Compound  Symmetry  System  Theory  Cell volume per atom [Å³/atom]  observed
MgTa2N4  P4122  -  r²SCAN  11.9  -
orthorhombic BiRhCo  #63  non-spin-polarized  r2SCAN+rVV10  16.6  -
Ga3S4  P1  -  r2SCAN+rVV10  22.2  -
monoclinic Zr2AlNi2N5  #8  -  r²SCAN  11.1  -
triclinic ZrMgAs2Se6  #2  -  r2SCAN+rVV10  24.1  -
trigonal BiNi2Mg  #143  -  r2SCAN+rVV10  17.2  -
orthorhombic GaGeF7  #74  -  r2SCAN+rVV10  12.5  -
Zn5O4  I-4  -  r²SCAN  11.7  -
Sr2ScO3  I4mm  -  r²SCAN  17.8  -
triclinic Si3BP5  #1  -  r2SCAN+rVV10  17.4  -
monoclinic NbIn3S6  #8  -  r2SCAN+rVV10  23.4  -
cubic SrF2  Fm-3m  -  r²SCAN  16.2  volume 16.26 Å³/atom (diffraction)
PrH3  Pnma  -  r²SCAN  10.5  -
orthorhombic AgMoSi2  #59  -  r²SCAN  15.3  -
Bi2Cu2O5  C2/m  -  r2SCAN+rVV10  13.2  -
Mo2SiO7  P2  -  r2SCAN+rVV10  11.9  -
monoclinic Hg3B2H8Te2  #5  -  r2SCAN+rVV10  15.7  -
orthorhombic FeLi2F4  #65  -  r2SCAN+U  9.6  -
triclinic Zr2SiO6  #2  -  r²SCAN  10.4  -
antifluorite Li2Se  -  -  r²SCAN  17.9  volume 18.05 Å³/atom (diffraction)
triclinic RhScSrS4  #2  -  r²SCAN  22.6  -
trigonal CrAlSc3N5  #156  -  r²SCAN  10.7  -
AgAsSe3  Pbca  -  r2SCAN+rVV10  25.4  -
triclinic IrCu2Sr2O5  #2  -  r²SCAN  13.7  -